Within LAK, AgIn [P-6m2] is found to have an average volume per atom of 22.8 Å³/atom.
ferberite (FeWO4) [P2/c] (+0.8% uniaxial strain along [001]) was studied in PBE, where its DOS within ~0.4 eV of E_F equals 0.459 states/eV per atom, its spin polarization ratio near the Fermi energy equals -99.84 %, its max. atomic spin moment m_s equals 3.574 Bohr magnetons, its E(ε) − E(0) equals 0.403 meV/atom and its applied uniaxial stress (σ > 0 for tension) equals 1.606 GPa. Experimentally, FeWO4 (P2/c) has an ordered moment of 4.75 μB (for Fe, at 30 K, by neutron diffraction, on a powder).